Simulation summary

We ran r2SCAN on SnGe4Se4Te (space group R3m) (-1.5% biaxial strain in the (0001) plane) and found that its volume is 25.5 Å³ per atom.

We ran PBEsol on Al5N4Sb (space group R3m, #160) and found that its volume is 13.3 Å³ per atom.

When Al4P3As (space group P-4m2) (+1.6% uniaxial strain along [100]) is calculated with r2SCAN, the volume is 21.2 Å³ per atom.

We ran HSE06 on rutile titanium dioxide (space group P42/mnm, #136) and found that its volume is 10.3 Å³ per atom. Experiment gives TiO2 (P42/mnm) a volume of 10.39 Å³/atom (diffraction).

When Hf3TaAl2 (space group P-3m1, #164) is calculated with PET-OMAD-S (machine-learned potential), the volume is 18.7 Å³ per atom.

We ran r2SCAN on copper indium sulfide (CuInS2) (space group R3m, #160) and found that its volume is 21.2 Å³ per atom. In experiments on CuInS2 (I-42d), the volume is 21.20 Å³/atom (diffraction).

We ran r2SCAN on Ba2RuInO6 (space group Fm-3m, #225) (remark: not the ground state) and found that its volume is 13.9 Å³ per atom. When Ba2RuInO6 (P-3m1) is measured, the volume is 14.34 Å³/atom (diffraction).

We ran HSE06+D3 on CdI2-type hafnium diselenide and found that its volume is 25.5 Å³ per atom.

When Ag3Cd2BiO6 (space group C2/m, #12) (-1% (010) biaxial strain) is calculated with LDA, the volume is 15.2 Å³ per atom.

When Pt3Pd (space group Cmmm, #65) is calculated with PET-OMat-S (machine-learned potential), the volume is 15.5 Å³ per atom.

When CsNaO2Cl (space group Cm, #8) is calculated with PBEsol, the volume is 22.5 Å³ per atom.

When MgZr2Rh (space group P4mm) (at 1.5 GPa) is calculated with HISS, the volume is 19.3 Å³ per atom.